Calculated properties

## La₂YSc intermetallic in R3m, rhombohedral, (112̄0) surface, t_film = 5.3 Å
HSE06 results
remark: doubtful: it includes the strain energy of another functional's geometry
surface energy σ: 0.91 J m-2

## Cs₂RbOCl in Cmcm, orthorhombic, N-on-O substitution, 1-in-6 replacement
HSE06+SOC results
theoretical widest band gap in the vicinity of the Fermi level: 1.353 eV
theoretical energy separation between the highest filled and lowest empty states: 1.353 eV
total magnetization of the cell: 1 μB
largest atomic spin magnetic moment: 0.589 μB
largest orbital moment magnitude on any atom: 0.030 μB

## Ta2V2GaGe in C2/m
HSE06 results
volume: 15.0 Å^3/atom

## W₇Mo intermetallic in R3̄m, rhombohedral, Ta-on-Mo substitution, 1-in-4 replacement
r2SCAN results
near-Fermi-level density of states (DOS, window half-width ≈ 0.4 eV): 0.457 states/eV per atom

## Sc₄FeAl₃ intermetallic in P4/mmm, tetragonal
SevenNet-0 (machine-learned potential) results
remark: without LO-TO splitting
maximum zone-center phonon frequency (no LO-TO splitting): 258 cm⁻¹

## MgNbFeNi intermetallic in F4̄3m, cubic
LDA (VWN) results
near-Fermi-level density of states (DOS, window half-width ≈ 0.4 eV): 0.859 states/eV per atom

## MgNiIn₅ intermetallic in P4/mmm, tetragonal, neutral Mg-site vacancy, pure-element reservoirs, 28-atom supercell
HSE06 results
remark: doubtful: it includes the strain energy of another functional's geometry
energy of formation: 0.11 eV

## VCoPtPd intermetallic in I4̄m2, tetragonal, (100) surface, t_film = 9.3 Å
optB86b-vdW results
remark: doubtful
vacuum work function: 4.99 eV

## zirconium oxide (Zr₃O) in P6₃22, hexagonal, Ni-on-Zr substitution, 1-in-18 replacement
r2SCAN results
near-Fermi-level density of states (DOS, window half-width ≈ 0.4 eV): 0.649 states/eV per atom

## Bi₂Sb₂S₃Se₃, 2D sheet
PBEsol results
a-axis lattice constant: 3.963 Å
unit cell dimension b: 9.867 Å
out-of-plane distance between the outermost atoms: 5.892 Å

## CoRh₄PtNi₂ intermetallic in Cm, monoclinic
HSE06 results
remark: doubtful: it includes the strain energy of another functional's geometry
formation energy referenced to the Cm phases of Co₅PtNi₂ and Rh₅PtNi₂: -40.00 meV/atom

## Ca₅Mg intermetallic in P4/mmm, tetragonal, (110) surface, t_film = 5.6 Å
HSE06 results
theoretical E_gap: 0.00 eV

## rubidium chromium selenide (RbCrSe₂) in R3m, rhombohedral, neutral Se-site vacancy (site 1 of 2), cell size N_atoms = 28
LDA results
theoretical widest band gap in the vicinity of the Fermi level: 0.362 eV
theoretical energy separation between the highest filled and lowest empty states: 0.000 eV

## gallium aluminum arsenide (GaAl₂As₃) in Pmn2₁, orthorhombic, (100) surface, t_film = 6.0 Å
LDA results
remark: doubtful: it includes the strain energy of another functional's geometry
surface energy σ: 0.94 J m-2

## Pt₃Sn₄ intermetallic in R3̄m, rhombohedral
PBEsol results
E_f: -0.54 eV per atom

## zinc niobium fluoride (ZnNbF₆) in R3̄, rhombohedral
PBEsol results
near-Fermi-level density of states (DOS, window half-width ≈ 0.2 eV): 1.702 states/eV per atom
GH: 19.20 GPa
Young's modulus E in the Hill approximation: 42.76 GPa
elastic stiffness coefficient c11: 36.63 GPa
elastic stiffness coefficient c12: -7.71 GPa
elastic stiffness coefficient c13: 20.18 GPa

## Y2AlCo2Ir in C2/m
r2SCAN results
E_f: -0.47 eV per atom

## germanium (Ge) in P4₃2₁2, tetragonal, substitutional Rh dopant (site 2 of 2), 1-in-24 replacement
PBEsol results
substitution energy: 0.50 eV

## hafnium tantalum nickel silicide (HfTaNiSi₂) in C2/m, monoclinic, (010) surface, t_film = 7.6 Å
r2SCAN results
average distance from each atom to its closest neighbor: 2.402 Å
slab thickness between the outermost nuclei: 6.100 Å
shortest interatomic distance: 2.191 Å

## LaYAsSb in R3m, rhombohedral, (112̄0) surface, t_film = 4.3 Å
HSE06 results
theoretical E_gap: 1.40 eV

## Mg₁₄CuBi intermetallic in P6̄m2, hexagonal, Mn-on-Mg substitution (next to 12 Mg), 1-in-28 replacement
HSE06 results
near-Fermi-level density of states (DOS, window half-width ≈ 0.4 eV): 0.370 states/eV per atom
spin polarization P close to the Fermi level: -4.47 %
total magnetization of the cell: 3.805 μB
largest atomic spin magnetic moment: 4.593 μB

## Zr₂AgAl intermetallic in I4/mmm, tetragonal, (100) surface, t_film = 6.4 Å
PBEsol results
surface energy σ: 1.69 J m-2

## Zr₂Pt₂AlBi intermetallic in I4̄2d, tetragonal, (110) surface, t_film = 6.7 Å
optB88-vdW results
vacuum work function: 3.82 eV

## lanthanum indium selenide (La₅InSe₄) in I4/m, tetragonal, (110) surface, t_film = 13.7 Å
HSE06 results
vacuum work function: 2.35 eV

## molybdenum manganese iridium silicide (MoMnIrSi) in F4̄3m, cubic, (110) surface, t_film = 4.2 Å
PBEsol results
remark: doubtful
magnetization M: 0.59 μ_B/atom

## Li3MnPt4Sn4 in P-43m
PBEsol+DMFT results
remark: not the ground state
max. long-lived d moment (PM state): 3.835 μB
largest instantaneous d-shell magnetic moment: 3.947 μB

## CoPt₂Al intermetallic in P4/mmm, tetragonal
r2SCAN results
largest atomic spin magnetic moment: 1.993 μB

## BaMgTe2O7 in Ama2
HISS results
theoretical widest band gap in the vicinity of the Fermi level: 4.978 eV
theoretical energy separation between the highest filled and lowest empty states: 4.978 eV

## Sc2In3AlN6 in P31m
HSE06 results
remark: doubtful: it includes the strain energy of another functional's geometry
E_f: -0.82 eV per atom

## ZrFe3Ge2 in P63/mmc, neutral Fe interstitial, 36-atom cell
PBEsol results
near-Fermi-level density of states (DOS, window half-width ≈ 0.4 eV): 0.627 states/eV per atom
spin polarization P close to the Fermi level: -7.92 %
total magnetization of the cell: 28.44 μB
largest atomic spin magnetic moment: 2.559 μB

## Au2Cu in P-62m, (10-10) surface, 13.0 Å film
r2SCAN results
vacuum work function: 4.92 eV

## WMoS₂Se₂ in C2/m, monoclinic, 2D sheet, 1 ML
HSEsol results
theoretical E_gap: 2.18 eV
experiment: WMoS2Se2 (alloy, P63/mmc): optical gap 1.74 eV (nanostructure, UV-Vis absorbance)